DFT results

Calculations on Sc2ZnAl [Cmmm, No. 65] with PBEsol yield an electronic DOS in a window of about ±0.4 eV centered on the Fermi energy of 0.635 states/eV per atom.
Calculations on Ga2Al5P4Bi3 [R3m, No. 160] with HSE06 yield a theoretical bandgap energy of 0.0 eV.
With PET-OMAD-S (machine-learned potential), we obtain for Sr2Ge [Fm-3m, No. 225] a mean atomic volume of 36 A^3/atom. In experiments on Sr2Ge (Pnma), the volume is 33.67 Å³/atom (diffraction).
Calculations on BaSrZnSeO6 [F-43m, No. 216] with HSE06 yield a formation enthalpy of -1.8 eV/atom.
With B1WC, we obtain for ZrNH [F-43m, No. 216] a mean atomic volume of 10 A^3/atom.
Calculations on MgZnSeTe [R3m, No. 160] (biaxially strained by +1.6% in the (0001) plane, cell otherwise fixed) with DSH yield a theoretical Eg (direct) of 2.777 eV.
With PBEsol, we obtain for HfAu2Cu [P4/mmm, No. 123] a theoretical bandgap energy of 0.0 eV.
With r2SCAN, we obtain for SrCu2O2 [I41/amd] (+0.8% uniaxial strain along [110]) a ⟨ε⊥⟩ of -0.243 %.
Calculations on MnAu5 [P-62m, No. 189] with HSE06 yield an electronic DOS in a window of about ±0.2 eV centered on the Fermi energy of 0.263 states/eV per atom, a spin polarisation in the vicinity of the Fermi level of -12.07 %, a shear modulus (VRH average) of 29.94 GPa, an isotropic Young's modulus in the Voigt–Reuss–Hill (VRH) scheme of 83.58 GPa, an elastic tensor component C11 of 183.8 GPa and an elastic tensor component C12 of 122.9 GPa.
With SevenNet-l3i5 (machine-learned potential), we obtain for Rb6OTe2 [P-3m1, No. 164] a formation enthalpy of -1.0 eV/atom.
Calculations on CrMoNi8 [P4/m] with PBEsol yield a mean atomic volume of 11 A^3/atom.
With rVV10, we obtain for Fe3PdC [Pm-3m, No. 221] a theoretical bandgap energy of 0.0 eV.
Calculations on AsAt3 [R-3, No. 148] with rMS-RPBEl yield a theoretical Eg (direct) of 1.872 eV.
Calculations on GaAlBAs3 [P3m1] (at 7.5 GPa) with r2SCAN+D3(BJ) yield a theoretical Eg (direct) of 0.790 eV.
With TASK, we obtain for Cs2Li2MgZnS4 [C222, No. 21] (remark: doubtful) a direction-averaged hole mass mh (harmonic mean) of 2.046 m_e.
With r2SCAN, we obtain for CoPt2Al4 [R-3m, No. 166] an electronic DOS in a window of about ±0.2 eV centered on the Fermi energy of 0.150 states/eV per atom.